crystal & symmetry & case & method & result & experiment \\
\hline
ZnFe$_3$O$_4$ & C2/c & - & PBE+U & density 5.82 g/cm³ & - \\
CeB$_3$N$_4$ & P$\bar{6}$2c & - & DFT-PBE & volume 9.0 Å³ per atom & - \\
Ca$_2$AlSi$_2$ & Cmcm & - & DFT-r2SCAN & net magnetic moment 0.00 μB per atom & - \\
CrBr$_2$ & C2/m & double counting: following, kelvin: 600 & PBEsol+DMFT at 600 K & magnetic ions' share of the states at the poorer edge of that gap 66 % & - \\
KYTe$_2$ & R$\bar{3}$m & - & DFT-PBE & volume 36.1 Å³ per atom & - \\
Sc$_2$Rh$_3$Sn$_3$ & P6$_3$/mcm & - & DFT-PBE & net magnetic moment 0.00 μB per atom & - \\
Cu$_2$BeSiS$_4$ & Pmn2$_1$ & - & DFT-PBE & net magnetic moment 0.00 μB per atom & - \\
HfMoO$_4$(TeO$_3$) & P$\bar{1}$ & - & r2SCAN+D4 & exfoliation energy 17.7 meV/Å² & - \\
Cr$_6$CSb$_2$N & Fm$\bar{3}$m & non-spin-polarized & DFT-PBE & volume 12.1 Å³ per atom & - \\
Fe$_3$O(BO$_3$)$_2$ & P$\bar{1}$ & - & r2SCAN+U & density 3.24 g/cm³ & - \\
NaBaAs & P$\bar{6}$2m & - & DFT-HSE06 & computed band gap 1.39 eV & - \\
Na2SiSe3 & Cmc21 & - & DFT-r2SCAN & computed band gap 2.72 eV & - \\
MgFeH$_4$ & Cmcm & - & DFT-r2SCAN & net magnetic moment 0.00 μB per atom & - \\
Ba$_2$AsCl & I4$_1$/amd & - & r2SCAN+rVV10 & net magnetic moment 0.00 μB per atom & - \\
TiOsP & Pnma & - & DFT-r2SCAN & formation energy -0.93 eV per atom & - \\
TiRuOsGe & P4/nmm & - & DFT-r2SCAN & net magnetic moment 0.00 μB per atom & - \\
AgCo$_2$CrS$_4$ & C2/m & - & DFT-r2SCAN & volume 18.9 Å³ per atom & - \\
MnRhSbO6 & P42nm & - & r2SCAN+U & computed band gap 0.07 eV & - \\
NdO$_5$H$_7$ & P2$_1$2$_1$2$_1$ & - & a learned potential, on a structure that the potential relaxed and DFT didn't & volume by a learned potential, on a structure that it relaxed and DFT didn't 8.31 Å³ per atom; formation energy by a learned potential, on a structure that it relaxed and DFT didn't -1.641 eV per atom; energy above rivals by a learned potential, on a structure that it relaxed and DFT didn't 23 meV per atom & - \\
Cr$_2$B & I4/mcm & - & DFT-PBE & volume 9.4 Å³ per atom & volume 9.67 Å³/atom (diffraction) \\
Tl$_2$C$_2$O$_4$ & P2$_1$/c & - & DFT-HSE06 & computed band gap 3.84 eV & - \\
NaAu$_5$ & P6/mmm & - & DFT-r2SCAN & density 13.62 g/cm³; energy above competing phases -20 meV/atom; cohesive energy 3.24 eV/atom; states at Fermi level 0.22 per eV per atom & - \\
La$_2$Sb & I4/mmm & - & DFT-r2SCAN & volume 33.0 Å³ per atom & volume 32.32 Å³/atom (diffraction) \\
NiAlSi & I4/mmm & - & DFT-r2SCAN & net magnetic moment 0.00 μB per atom & - \\
La$_2$InSn$_2$ & P4/mbm & - & DFT-PBE & net magnetic moment 0.00 μB per atom & - \\
Cu13Ti5Se16 & I-4 & - & r2SCAN+rVV10 & volume 20.8 Å³ per atom & - \\
Mg$_2$HfSe$_4$ & Imma & - & DFT-r2SCAN & net magnetic moment 0.00 μB per atom & - \\
Li$_{13}$Ga$_5$ & P$\bar{3}$m1 & - & DFT-PBE & formation energy -0.25 eV per atom & - \\
Y$_2$Ni$_2$In & P4/mbm & - & DFT-r2SCAN & density 6.85 g/cm³; energy above competing phases 34 meV/atom; cohesive energy 4.49 eV/atom; states at Fermi level 0.61 per eV per atom & - \\
Mn2F5 & P4/n & - & r2SCAN+U & volume 13.4 Å³ per atom & - \\
LiPbF$_3$ & Pm$\bar{3}$m & - & r2SCAN, under hydrostatic pressure & bulk modulus under hydrostatic pressure 92 GPa & - \\
Li2Ga & Cmcm & - & DFT-PBE & formation energy -0.30 eV per atom & formation enthalpy -73.8 kJ/mol (by direct reaction calorimetry) \\